Simulation summary

When hexagonal Ga₄SiC₄ (#186) (+1.5% biaxial strain in the (0001) plane, other dimensions held) is calculated with r2SCAN (remark: doubtful: two programs disagree under PBEsol), the energy relative to the unstrained cell is 7.728 meV/atom. When V2NiRh (Cmcm) (+2% uniaxial strain along [100]) is calculated with r2SCAN, the longest distance from V to its first shell of neighbours is 2.662 Å and the mean transverse strain is -0.831 %. We ran r2SCAN on orthorhombic Y₂Zr₂BiSb (#63) and found that its energy of formation is -0.8 eV/atom. When monoclinic Si₂H₂Cl₄ (#14) (at 3 GPa) is calculated with r2SCAN+D3(BJ) (remark: without LO-TO splitting), the top optical phonon is 2341 cm-1. When tetragonal Sc₂MoO₆ (#121) (on the lattice of Lu2MoO6) is calculated with PBEsol, the calculated band gap is 3.0 eV. We ran HSE06+D3 on CH6BF4N3 (R3m) (at 1 GPa) (remark: doubtful) and found that its hole mass (harmonic mean over directions) is 3.397 m_e. We ran DD-r2SCANH on monoclinic C₁₈H₁₄N₂O₂S₂ (#14) and found that its calculated smallest direct gap is 3.550 eV. In experiments on it, the optical gap is 2.46 eV (diffuse reflectance). When orthorhombic BAlPSb (#42) is calculated with PBEsol, the volume is 19 Å³/atom. When orthorhombic In₄GaP₃As₂ (#44) (+1% biaxial strain in the (001) plane) is calculated with PET-OMat-S (machine-learned potential), the volume is 27 Å³/atom. When monoclinic ZrNb₂VN₄ (#10) (spins ferromagnetic) is calculated with AM05, the net moment is 0.1 μB/atom. We ran PBEsol+DMFT on rhombohedral LaFeO3 (R-3c) (+2% uniaxial strain along [11-20]) and found that its largest lasting moment of a d shell in the paramagnet is 4.647 μB and its largest instantaneous moment of a d shell is 4.679 μB. When rhombohedral Ti₄CrC₂N₃ (#160) is calculated with PBEsol, the volume is 9 Å³/atom. We ran MACE-MPA-0 (machine-learned potential) on rhombohedral MgCd (#166) and found that its elastic Debye temperature is 173.9 K. When orthorhombic Mn₂PtPdNi₄ (#25) is calculated with r2SCAN, the density is 10.70 g/cm³, the mean distance to the nearest neighbour is 2.547 Å, the lattice constant a is 3.665 Å, the lattice constant b is 3.712 Å, the lattice constant c is 7.371 Å and the mean distance from the Mn site to its 12 nearest neighbours is 2.608 Å. We ran MACE-MPA-0 (machine-learned potential) on monoclinic CoPd₅ (#12) and found that its lowest optical phonon at the zone centre (negative if imaginary) is 73.52 cm⁻¹. We ran PBEsol+DMFT on Mg2MnSe3 (Imm2) (at 1 GPa) and found that its largest lasting moment of a d shell in the paramagnet is 4.798 μB and its largest instantaneous moment of a d shell is 4.819 μB. We ran r2SCAN on Ga4Al3P2As5 (R3m) and found that its energy of formation is -0.6 eV/atom. We ran SOGGA on trigonal SnNbMoS₆ (#156) and found that its density of states within about 0.2 eV of the Fermi level is 0.374 states/eV per atom. We ran HSE06+D3(BJ) on trigonal ZrSn₃S₅Te₃ (#156) (at 1.5 GPa) and found that its density of states within about 0.4 eV of the Fermi level is 0.152 states/eV per atom. When Ta2C3 (Cmcm) (on the lattice of Ta2B3) is calculated with PBEsol, the density of states within about 0.2 eV of the Fermi level is 0.361 states/eV per atom. We ran mBEEF on tetragonal V₅CoSi₂ (#115) (+3.6% uniaxial strain along [110]) and found that its calculated band gap is 0.0 eV. When monoclinic Mg₂Cu₄SiGeS₆Se₂ (#8) (at 5 GPa) is calculated with r2SCAN, the mean electron mass is 0.33 m_e. We ran HSE06 on tetragonal Sr₂HFBr₂ (#115) (on the lattice of Ba2HFBr2) and found that its calculated smallest direct gap is 5.118 eV. We ran HSE06 on tetragonal K₂CdGeO₄ (#82) and found that its volume is 17 Å³/atom. We ran LDA on GePbC2 (P3m1) (at 1 GPa) and found that its density of states within about 0.4 eV of the Fermi level is 0.121 states/eV per atom. When monoclinic C₇H₅IO₂ (#4) (at 3 GPa) is calculated with rMGGAC, the calculated band gap is 2.2 eV. We ran r2SCAN on monoclinic Cd₂Pb₃O₈ (#12) and found that its density is 8.196 g/cm³, its mean distance to the nearest neighbour is 2.179 Å, its lattice constant a is 10.88 Å, its lattice constant b is 6.569 Å, its lattice constant c is 5.692 Å and its β of the conventional cell is 103.9 °. When orthorhombic In₂Ga₃P₅ (#44) is calculated with r2SCAN, the hole mass (harmonic mean over directions) is 0.243 m_e. We ran BEEF-vdW on trigonal Ti₃Mo₃CN₂ (#157) (remark: doubtful: it includes the strain energy of another functional's geometry) and found that its energy of formation is -0.7 eV/atom. We ran HSE06 on antifluorite K₂ReCl₆ (#225) (+1.5% uniaxial strain along [001]) (remark: not the ground state) and found that its volume is 28 Å³/atom. In experiments on unstrained K2ReCl6 (Fm-3m), the volume is 26.64 Å³/atom (diffraction). We ran PBEsol on tetragonal SrSnO₃ (#140) (at 1.5 GPa) and found that its onset of strong absorption (10 per μm) is 3.546 eV, its reflectance at 589 nm is 14.23 %, its refractive index at 589 nm is 2.212, its extinction coefficient at 589 nm is 0.000, its refractive index at 193 nm is 2.527 and its extinction coefficient at 193 nm is 0.713. When triclinic C₁₂H₃₆Cl₁₂O₆S₆Tc₃ (#2) (at 3 GPa) is calculated with r2SCAN+rVV10, the net moment is 0.1 μB/atom.